ScOBr (Pmmn): theory against experiment

Volume. Experiment gives 20.36 Å³/atom (293 K, diffraction). Calculations give 20.5 Å³/atom with rVV10, 20.93 Å³/atom with r2SCAN meta-GGA, 23.19 Å³/atom with DFT (PBE), 20.14 Å³/atom with r2SCAN+rVV10+SOC, 20.09 Å³/atom with vdW-DF3-opt2, 20.17 Å³/atom with r2SCAN+D3(BJ), 20.33 Å³/atom with r2SCAN+D3(BJ)-ATM, 19.04 Å³/atom with DFT-LDA, 20.28 Å³/atom with SevenNet-l3i5+D3(BJ) (machine-learned potential), 20.27 Å³/atom with optB86b-vdW, 19.6 Å³/atom with HSE06+D3, 20.37 Å³/atom with r2SCAN+D4, 20.33 Å³/atom with rev-vdW-DF2 and 20.14 Å³/atom with r2SCAN+rVV10.